{"formula": "MgZn2O3", "sg": "Immm", "case": "(001) surface, 4.5 Å film", "xc": "MACE-MPA-0 (machine-learned potential)", "surface energy σ [J m⁻²]": 1.56}
{"formula": "Sc2Ga4YAlN8", "sg": "I-4m2", "xc": "PBE", "remark": "doubtful: it includes the strain energy of another functional's geometry", "mixing energy relative to ScGa2AlN4 and ScGa2YN4 in the P-42m structure [meV atom⁻¹]": 28.86}
{"formula": "zinc silicon nitride (ZnSiN2)", "sg": "P3m1", "xc": "MACE-MPA-0 (machine-learned potential)", "elastic stiffness constant C44 [GPa]": 63.25, "Poisson's ratio (Voigt–Reuss–Hill average)": 0.276, "longitudinal wave velocity of the polycrystalline aggregate [km s⁻¹]": 7.784, "S-wave velocity of the polycrystalline material [km s⁻¹]": 4.331, "ΘD (elastic) [K]": 648.5}
{"formula": "In2Al2P3As", "sg": "R3m", "case": "v_In^{0} (next to 4 P), 32-atom cell, from the pure elements", "xc": "r²SCAN", "remark": "doubtful", "E_f [eV]": 4.44}
{"formula": "ruthenium nickel silicide RuNi7Si4", "sg": "C2/m", "case": "(100) slab, 15.2 Å film", "xc": "PET-OMat-S (machine-learned potential)", "surface energy σ [J m⁻²]": 1.79}
{"formula": "mercury zinc telluride Hg2ZnTe3", "sg": "Imm2", "case": "(100) slab, 9.1 Å film", "xc": "TPSS", "electron affinity [eV]": 4.14}
{"formula": "W2Mo2S5Se3", "sg": "Cm", "case": "sheet, 1 layer", "xc": "PET-MAD-S 1.6+D3(BJ) (machine-learned potential)", "formation enthalpy [eV per atom]": -0.82}
{"formula": "Al4AsP2Sb", "sg": "Cm", "xc": "PBEsol0", "calculated band-gap energy [eV]": 2.07}
{"formula": "CdCl2", "case": "In substituting for Cd in a sheet, 8.33% In", "xc": "PBEsol", "ionization potential (IP) [eV]": 5.28}
{"formula": "lead zinc telluride PbZnTe2", "sg": "P6_3mc", "case": "atomically thin sheet, 3 layers", "xc": "LDA", "calculated lowest direct bandgap [eV]": 1.066}
{"formula": "ordered AlP0.75As0.25", "sg": "R3m", "xc": "HSE06", "calculated lowest direct bandgap [eV]": 3.042}
{"formula": "Mg2SnBr6", "sg": "C2/m", "case": "sheet, 2 layers", "xc": "PBE+D3", "ionization potential (IP) [eV]": 6.28}
{"formula": "antifluorite dimagnesium stannide (111)", "sg": "Fm-3m", "case": "15.6 Å film", "xc": "RPBE", "ionization potential (IP) [eV]": 3.21}
{"formula": "In5P3AsSb (11-20)", "sg": "R3m", "case": "6.5 Å film", "xc": "PBE", "surface energy σ [J m⁻²]": 0.48}
{"formula": "sodium silver selenide Na3Ag5Se4", "sg": "P-43m", "xc": "LAK", "hole eff. mass (directional harmonic avg.) [m0]": 0.207}
{"formula": "phosphorus(III) iodide (PI3)", "sg": "R-3", "xc": "PBE+D3(BJ)", "elastic stiffness constant C33 [GPa]": 12.50, "elastic stiffness constant C44 [GPa]": 7.41}
{"formula": "α-tin(II) oxide", "case": "atomically thin sheet, 3 layers", "expt.": "SnO (P4/nmm): electron affinity = 3.8 eV (printed film about 4 nm thick, UPS)", "xc": "LDA", "electron affinity [eV]": 4.26}
{"formula": "MoTe2", "sg": "Pa-3", "expt.": "MoTe2 (P63/mmc): volume = 24.96 Å³/atom (diffraction)", "xc": "PET-OMat-S (machine-learned potential)", "volume [Å³/atom]": 25.5}
{"formula": "niobium tungsten selenide NbWSe4", "sg": "Cm", "xc": "PBE+D3(BJ)", "formation enthalpy [eV per atom]": -0.71}
{"formula": "MgMnZn2Cl8", "case": "sheet", "xc": "HSE06", "calculated band-gap energy [eV]": 4.87}
{"formula": "MoSeTe", "sg": "P-6m2", "case": "Bi_Mo (next to 6 Se), 1 in 8", "xc": "PBE", "remark": "doubtful: it includes the strain energy of another functional's geometry", "substitution energy E_sub [eV]": 3.74}
{"formula": "PNbS4", "sg": "I-4", "case": "(100) surface, 5.6 Å film", "xc": "HSE06", "remark": "doubtful: the cells may differ in a second way, such as a distortion that only some of them made, so their differences needn't come from the stated change", "calculated band-gap energy [eV]": 1.93}
{"formula": "ordered GaP0.5As0.5", "sg": "Pm", "case": "Ge_As (site 1 of 3), 1 in 6", "xc": "LDA", "remark": "doubtful: it includes the strain energy of another functional's geometry", "substitution energy E_sub [eV]": 1.20}
{"formula": "Ga3AsSb2 (100)", "sg": "I-4m2", "case": "6.3 Å film", "xc": "PBE+D3(BJ)", "remark": "doubtful: it includes the strain energy of another functional's geometry", "surface energy σ [J m⁻²]": 0.73}